formula, symmetry, case, theory, remark, result, experiment
TaWS2Se2, -, two-dimensional crystal, DFT-PBEsol, -, work function 5.6 eV, -
Sc3Si2N3O4, I-4m2, pressure: 7.5 GPa, DFT-PBEsol, -, mean atomic volume 9 A^3/atom, -
GeSb2Se4, -, two-dimensional crystal, DFT-PBE, doubtful, work function 4.8 eV, -
Ge2Sb2S5, Cm, -0.8% uniaxial strain along [001], PET-OMAD-S (machine-learned potential), -, total energy per atom referenced to zero strain 0.364 meV per atom; longitudinal stress in uniaxial tension (+) or compression (−) -0.579 GPa, -
NbWO4, Cmmm, under biaxial strain of +2.4% in the (001) plane, DFT-PBEsol, -, maximum distance from W to its first-shell neighbors 2.046 angstrom; out-of-plane strain normal to (001) -1.573 %, -
body-centered cubic Ta, -, -, DFT (LDA), -, mean density of states in a window of roughly ±0.2 eV centred on EF 1.284 states/eV per atom; ⟨vF⟩ 6.302 10⁵ m/s, -
zinc-blende InSb, F-43m, -, PBE+D3, -, calculated band gap 0.0 eV, "band gap = 0.17 eV (sphalerite, 300 K, direct)"
BiAs, R3m, -, BLYP, doubtful: it relaxed to a cell whose proportions differ from the given one's by over 8%, lowest ω_opt(Γ) (< 0 if imaginary) 135.3 1/cm, -
Mn2FeTe3, R32, "-2.25% biaxial strain in (0001), no Poisson relaxation", DFT (r2SCAN), -, mean density of states in a window of roughly ±0.4 eV centred on EF 0.646 states/eV per atom; spin polarization near EF -20.48 %; max. atomic spin moment ms 3.962 μ_B, -
Zr2TiC, P63/mmc, -0.8% biaxial strain in the (0001) plane, DFT-PBEsol, -, a-axis length 3.193 angstrom; unit-cell parameter c 15.14 angstrom; density 6.019 g/cm3; mean nearest-neighbor separation 2.471 angstrom; d_min(Zr–first shell) 2.269 angstrom; maximum distance from Zr to its first-shell neighbors 2.269 angstrom, -
B2NP, R3m, -, DFT (LDA), -, bulk modulus 232 GPa, -
PbHgI4, P3m1, -, PBE0@PBE, -, calculated lowest direct band-gap energy E_dir 3.100 eV, -
ordered Sc0.5Ga0.5N, Pna2_1, -, hybrid DFT (HSE06), -, calculated lowest direct band-gap energy E_dir 4.471 eV, -
ordered Mn2Ga0.5Al0.5C2, C2/m, in the Mn4GaAlB4 lattice, DFT-PBE, -, mean density of states in a window of roughly ±0.2 eV centred on EF 0.610 states/eV per atom; spin polarization near EF -21.54 %; max. atomic spin moment ms 1.584 μ_B, -
ordered Na0.5Li0.5AlO2, C2/m, "[001], [010] shear strain component = +3.6%", DFT-PBEsol, without LO-TO splitting, top zone-centre optical mode 691 1/cm, -
matlockite PbFCl, -, pressure: 4 GPa, PBE0@PBE, -, calculated band gap 5.1 eV, "PbFCl (P4/nmm) at ambient pressure: band gap = 5.2 eV (single crystal, reflection spectroscopy)"
HfZr2N3, Immm, -, DFT-PBE, -, E_form -1.8 eV/atom, -
CoNi3, R-3m, -0.5% uniaxial strain along [0001], DFT-PBEsol, -, a-axis length 2.446 angstrom; unit-cell parameter c 23.93 angstrom; density 9.438 g/cm3; mean nearest-neighbor separation 2.436 angstrom; d_min(Co–first shell) 2.433 angstrom; maximum distance from Co to its first-shell neighbors 2.446 angstrom, -
Ga6Sb5Bi, P-4m2, -, DFT-PBE, -, E_form -0.1 eV/atom, -
monoclinic BaBiO3, C2/m, under biaxial strain of +1.5% in the (001) plane, DFT (r2SCAN), -, mean atomic volume 17 A^3/atom, unstrained BaBiO3 (C2/m): volume = 16.35 Å³/atom (diffraction)
ordered Ge0.75Si0.25O2, R-3, under biaxial strain of -1.2% in the (0001) plane, DFT-PBEsol, -, total energy per atom referenced to zero strain 4.941 meV per atom; direction-averaged in-plane stress σip (positive for tension) -7.601 GPa, -
zinc-blende AlAs, F-43m, -, DFT (LDA), -, bulk modulus 76 GPa, bulk modulus = 74 GPa (X-ray diffraction in a diamond anvil cell)
ordered CdSe0.5Te0.5, P3m1, -, B3PW91, -, calculated lowest direct band-gap energy E_dir 1.161 eV, -
AgCl, F-43m, "+3% uniaxial strain along [110], other dimensions held", RPBE, -, calculated band gap 1.6 eV, "unstrained AgCl (phase not stated): band gap = 3.3 eV (single crystal, 4.2 K, indirect)"
GeScSbSe2Te2, I-4m2, uniaxial [001] strain of -1.2%, SevenNet-0 (machine-learned potential), -, mean atomic volume 28 A^3/atom, -
orthorhombic tridymite (SiO2), C222_1, under biaxial strain of +1% in the (001) plane, DFT-PBEsol, -, maximum distance from O to its first-shell neighbors 1.621 angstrom; out-of-plane strain normal to (001) 0.098 %, -
CsPbBr2Cl, P4/mmm, "+2% biaxial strain in (110), no Poisson relaxation", PET-MAD-S 1.6 (machine-learned potential), without LO-TO splitting, top zone-centre optical mode 90 1/cm, -
MnCuAlSn, P4mm, under biaxial strain of +2.4% in the (001) plane, DFT-PBEsol, -, out-of-plane strain normal to (001) -4.280 %, -
ordered Hf0.25Zr0.5Ti0.25O2, Pm, uniaxial [100] strain of +1.2%, DFT-PBE, -, mh* (harmonic average over directions) 2.927 m0; total energy per atom referenced to zero strain 0.526 meV per atom; longitudinal stress in uniaxial tension (+) or compression (−) 0.715 GPa, -
TiVO3, R3c, -, DFT-PBE, -, a-axis length 5.020 angstrom; unit-cell parameter c 14.19 angstrom; density 4.722 g/cm3; mean nearest-neighbor separation 1.978 angstrom, -
AlNbO4, Pnc2, under biaxial strain of -2.25% in the (100) plane, DFT (r2SCAN), -, calculated band gap 3.5 eV, -
kyanite (Al2SiO5), -, pressure: 1.5 GPa, DFT-PBEsol, -, mh* (harmonic average over directions) 2.350 m0, -